DFT results

With HSE06+D3(BJ), we obtain for Au$_2$ClF$_3$ (space group #5) (+3.6% shear, axes [001] and [010]) a calculated smallest direct gap of 0.696 eV.
Calculations on SbS (space group #186) with LDA yield a volume of 27 Å³ per atom.
Calculations on Sr$_4$Ni$_3$As (space group #25) with HISS+SOC yield a calculated band gap of 0.0 eV.
With PBEsol, we obtain for LiBC (space group P63/mmc) a static dielectric constant of 17. As measured, LiBC (P63/mmc) has a static permittivity of 15 (Lorentz-oscillator fit of infrared reflectivity).
With PBEsol, we obtain for Ru7Ir (space group P4/mmm) a lowest optical phonon at the zone centre (negative if imaginary) of -207.5 cm⁻¹.
With HSEsol, we obtain for Mn$_2$IrZn$_2$PtAl$_2$ (space group #115) a calculated band gap of 0.0 eV.
With r²SCAN, we obtain for La$_2$Dy$_2$Ge$_2$O (space group #139) a magnetic moment of 1.4 μB per atom.
With HISS, we obtain for W$_2$Pt$_4$Ni$_3$ (space group #12) (+1.2% uniaxial strain parallel to [100]) a calculated band gap of 0.0 eV.
With SevenNet-0 (machine-learned potential), we obtain for Ba2Cl3Br (space group P-3m1) a volume of 30 Å³ per atom.
Calculations on SnRaF₆ (space group R-3) with HSE06 yield a bulk modulus of 23 GPa.
With BLYP, we obtain for TaCoNiGa (space group F-43m) (on the lattice of TaCoNiAl) a density of states within about 0.2 eV of the Fermi level of 1.005 states/eV per atom, a mean Fermi velocity of 2.213 10⁵ m/s, a spin polarisation near the Fermi level of -15.86 % and a largest spin moment on one atom of 0.350 μB.
With r²SCAN, we obtain for ZrCo2In (space group Fm-3m) a formation energy of -0.3 eV per atom.
Calculations on Mg$_2$CdZnTe$_4$ (space group #115) with HSE06 yield a volume of 33 Å³ per atom.
Calculations on ordered Ge$_{0.25}$Sn$_{0.75}$ (space group #59) with r²SCAN yield a volume of 32 Å³ per atom.
With SOGGA, we obtain for BaPdAs (space group #187) (remark: doubtful: the average over energy may be far from the value at the Fermi level itself, and can even change the other way) a density of states within about 0.2 eV of the Fermi level of 0.653 states/eV per atom.
With MACE-MPA-0 (machine-learned potential), we obtain for Ru$_3$RhCo$_3$ (space group #160) a bulk modulus of 254 GPa.
Calculations on TiVRh (space group #13) (at 10 GPa) with r²SCAN yield a longest distance from Ti to its first shell of neighbours of 3.174 Å and a change in volume of -4.787 %.
Calculations on Sc$_3$CoPt$_2$ (space group #123) ((001) in-plane biaxial strain of -1.5%) with SCAN (remark: doubtful) yield a magnetic moment of 0.2 μB per atom.
With HSE06, we obtain for Sr$_2$MoO$_5$ (space group #107) a density of 4.231 g/cm³, a mean distance to the nearest neighbour of 1.985 Å, a lattice constant a of 5.975 Å, a lattice constant c of 7.723 Å and a mean distance from the Sr site to its 4 nearest neighbours of 2.472 Å.
With HSE06, we obtain for NaCrSe2 (space group P-3m1) (at 4.5 GPa) a largest spin moment on one atom of 3.102 μB. Measurements on NaCrSe2 (R-3m) at ambient pressure find an ordered moment of 2.36 μB (for Cr, powder neutron diffraction).
With PBEsol, we obtain for ordered SnS$_{0.6}$Se$_{0.4}$ (space group #71) a bulk modulus of 59 GPa.
With r²SCAN, we obtain for BiOF (space group #166) (at 9 GPa) a volume of 14 Å³ per atom. When BiOF (P4/nmm) at ambient pressure is measured, the volume is 14.57 Å³/atom (diffraction).
With r²SCAN, we obtain for CsTlRuBr6 (space group P4/nmm) a magnetic moment of 0.2 μB per atom.
With rVV10, we obtain for C4Se6 (space group P21/c) a shortest distance from C to its first shell of neighbours of 1.359 Å and a longest distance from C to its first shell of neighbours of 1.905 Å.
With BEEF-vdW, we obtain for CaMnWO$_6$ (space group #149) a hole mass (harmonic mean over directions) of 2.072 m_e and a largest spin moment on one atom of 2.768 μB.
With PBEsol, we obtain for CaCu2In2S5 (space group P1) (remark: doubtful: the gap is so narrow that the bands may be inverted) a hole mass (harmonic mean over directions) of 0.319 m_e.
With r²SCAN, we obtain for ordered CaS$_{0.25}$Se$_{0.75}$ (space group #166) a shear modulus (Hill average) of 37.56 GPa, a Young's modulus (Hill average) of 91.51 GPa, an elastic constant C11 of 101.7 GPa, an elastic constant C12 of 27.29 GPa and an elastic constant C13 of 33.55 GPa.
With PBEsol+DMFT, we obtain for Cu$_2$MnZrS$_4$ (space group #42) a calculated band gap of 1.5 eV.
With EAM (force field), we obtain for TiNi2Al5 (space group P2/m) a shear modulus (Hill average) of 38.81 GPa, a Young's modulus (Hill average) of 100.4 GPa, a Poisson's ratio (Hill average) of 0.293, a longitudinal speed of sound in a polycrystal of 5.732 km/s, a transverse speed of sound in a polycrystal of 3.102 km/s and an elastic Debye temperature of 413.8 K.
Calculations on ZrFeRhGa (space group #216) with r²SCAN yield a bulk modulus of 194 GPa.
With PBEsol, we obtain for Sb$_3$Cl$_{14}$Br (space group #87) (remark: doubtful) a hole mass (harmonic mean over directions) of 4.487 m_e.
With HSE06, we obtain for BaRh$_3$Sn$_2$ (space group #191) (-3% biaxial strain parallel to (11$\bar{2}$0), zero out-of-plane strain) a calculated band gap of 0.0 eV.